| Crystal | Space group | Case | observed | Theory | Remark | Volume [Å³/atom] |
|---|---|---|---|---|---|---|
| Na2GaI3 | C2/m | C2/m order | - | MACE-MPA-0 (machine-learned potential) | - | 36 |
| Ba3TaS6 | C2/m, #12 | - | - | r²SCAN | - | 29 |
| Ag3P | Pm-3m, #221 | - | - | revTPSS | - | 27 |
| Ta2GaC | P63/mmc, #194 | under 15 GPa pressure | - | r2SCAN+SOC | - | 13 |
| Ba3OsSb2O6 | P-3m1, #164 | - | - | CHGNet 0.3.0 (machine-learned potential) | - | 19 |
| Pt7Cu | Fm-3m, #225 | - | volume 14.77 Å³/atom (diffraction) | MACE-MPA-0 (machine-learned potential) | - | 15 |
| Bi2GeO5 | Cmc21, #36 | - | volume 14.46 Å³/atom (diffraction) | PET-OMAD-S (machine-learned potential) | - | 14 |
| In4AlP4Sb | Imm2, #44 | under 1 GPa pressure | - | PBEsol | - | 26 |
| Ba2CoNiN2 | Pmmm | - | - | PET-OMat-S (machine-learned potential) | - | 19 |
| Ba4Hf3S10 | I4/mmm, #139 | - | - | PBEsol | - | 25 |
| AuSn2Bi | P21/m, #11 | - | - | PET-OMat-S (machine-learned potential) | - | 26 |
| Sn5STe4 | R-3m, #166 | - | - | SevenNet-0 (machine-learned potential) | - | 31 |
| C2As4O4Se3 | C2/c, #15 | - | - | HSE06+D3 | - | 22 |
| HgZn4S2Se3 | R3m, #160 | (10-10) plane strained biaxially by -1.6% | - | HSE06 | - | 23 |
| Co6SiGe3 | Cm, #8 | -2.4% strain applied along the [001] axis | - | PET-OMAD-S (machine-learned potential) | - | 12 |
| FePt3 | I4/mmm | - | FePt3 (Pm-3m): volume 14.42 Å³/atom (diffraction) | r²SCAN | not the ground state | 15 |
| Hf4ZrS6Se4 | P3m1 | at 0.5 GPa | - | rev-vdW-DF2 | - | 23 |
| Cu2CrS4 | I-42m, #121 | - | - | r2SCAN+rVV10 | - | 19 |
| Bi4Se3 | R-3m | - | volume 30.08 Å³/atom (diffraction) | LAK | - | 34 |
| N | R-3c, #167 | under 0.5 GPa pressure | - | rev-vdW-DF2 | doubtful: the pseudopotential, basis or grid may have caused an error | 18 |
| CoPdSn2 | P-3m1 | - | - | r²SCAN | - | 18 |
| WHf3O8 | Immm, #71 | - | - | PBEsol | - | 12 |
| CoIrNi4Zn2C2 | I4/mmm | - | - | HSE06 | - | 11 |
| LaYSbBi | R3m, #160 | - | - | HSE06 | - | 33 |